Computed values

compound; space group; system; functional; result; expt.
zincblende beryllium sulfide; -; (001) biaxial strain, ε = -1.5%; HSE06; calculated direct gap Eg,dir 6.883 eV; -
Ge2 N2 O1; Cmc21; -; HSE06; calculated direct gap Eg,dir 4.575 eV; -
Cd1 O3 Zn2; P31m; constrained to the MgZn2O3 lattice; LDA; calculated direct gap Eg,dir 0.211 eV; -
ordered In0.8Al0.2N; Imm2; ε_[010] = +1.2%, uniaxial; r²SCAN; calculated direct gap Eg,dir 0.377 eV; -
F1 Na3 Te1; Pm-3m; ε_[111] = +1.2%, uniaxial; SCAN0; calculated direct gap Eg,dir 4.528 eV; -
Au1 Cs1 Mg1 Te2; Cmme; (010) biaxial strain, ε = +1.5%; PBEsol; calculated direct gap Eg,dir 2.208 eV; -
ordered LiMg0.5Hg0.5F3; R3; -; HSE06; calculated direct gap Eg,dir 5.097 eV; -
antiperovskite K3OI; -; -; HISS+SOC; calculated direct gap Eg,dir 2.922 eV; -
Ag1 Ca1 O4 P1; I-4; -; HSE06; "calculated direct gap Eg,dir 4.659 eV; harmonic average of the effective mass of holes over crystal directions 4.413 m_e"; -
wurtzite cadmium telluride; P63mc; (11-20) biaxial strain, ε = -0.75%; PBEsol0; calculated direct gap Eg,dir 1.909 eV; CdTe (P63mc): band gap 1.47 eV (film, UV-Vis absorption)
ordered Ge0.25Si0.75; R3m; (0001) biaxial strain, ε = +0.8%; vdW-DF3-opt1; calculated direct gap Eg,dir 0.878 eV; -
strontium carbide-II; C2/c; -; TASK; calculated direct gap Eg,dir 3.465 eV; -
Al2 B1 Ga1 P4; Pmm2; pressure: 3 GPa; HSE06; calculated direct gap Eg,dir 1.605 eV; -
In1 S3 Sc1; P21/m; constrained to the ScInSe3 lattice; PBEsol+SOC; calculated direct gap Eg,dir 1.696 eV; -
Cu2ZnSiS4 (copper zinc silicon sulfide); Pc; ε_[100] = -1%, uniaxial; DD-RSH-CAM; calculated direct gap Eg,dir 3.727 eV; unstrained Cu2ZnSiS4 (wurtz-stannite, Pmn21): smallest direct gap 3.48 eV (single crystal, E parallel to c, extrapolated to 0 K, piezoreflectance)
Li1 Na1 Se3 Zr1; C2/m; (001) biaxial strain, ε = -0.8%; r²SCAN; calculated direct gap Eg,dir 1.653 eV; -
Ga4Al3As7; R3m; -; HSE06; calculated direct gap Eg,dir 1.765 eV; -
ScNiBi; F-43m; on the lattice of YNiBi; PBEsol; calculated direct gap Eg,dir 0.431 eV; -
Pb2 S3 Sr1; Immm; -; SOGGA11; calculated direct gap Eg,dir 1.332 eV; -
ordered Sn0.75Ge0.25S0.5Se1.5; P3m1; (0001) biaxial strain, ε = +0.8%; r2SCANh; calculated direct gap Eg,dir 1.175 eV; -
Al5 C3 N1; P63mc; (10-10) biaxial strain, ε = +1.5%; evGW0@r2SCAN; calculated direct gap Eg,dir 2.543 eV; -
Ba2IBr3; P-4m2; -; DD-PBE0; calculated direct gap Eg,dir 6.380 eV; -
Al1 Ga1 Se4 Sr1; Ama2; -; DD-RSH-CAM; calculated direct gap Eg,dir 4.200 eV; -
Bi1 In2 Pt4 Sb1 Ti4; I-4; ε_[110] = +3%, uniaxial; HSE06; calculated direct gap Eg,dir 1.103 eV; -
K2 O4 P1 Tl1; Imm2; -; HSE06; calculated direct gap Eg,dir 5.063 eV; -
Al1 Ca1 S4 Tl1; Cmcm; -; HSE06; calculated direct gap Eg,dir 1.663 eV; -
ordered CdS0.4Se0.2Te0.4; I-4m2; -; HSE06; "calculated direct gap Eg,dir 1.303 eV; harmonic average of the effective mass of holes over crystal directions 0.314 m_e"; -
Al5 Ga2 P4 Sb3; R3m; -; r2SCANh; calculated direct gap Eg,dir 0.618 eV; -
ordered Al0.25In0.75S2; Cm; -; HSE06+D3(BJ); calculated direct gap Eg,dir 1.936 eV; -
Cu2 Hg1 Se4 Si1; I-42m; -; HSE06; calculated direct gap Eg,dir 0.935 eV; -
ordered Cs0.5K0.5Br; Fm-3m; constrained to the RbKBr2 lattice; HSE06; calculated direct gap Eg,dir 5.612 eV; -
GaVO4 (gallium vanadate); Fd-3m; -; AM05; calculated direct gap Eg,dir 3.289 eV; -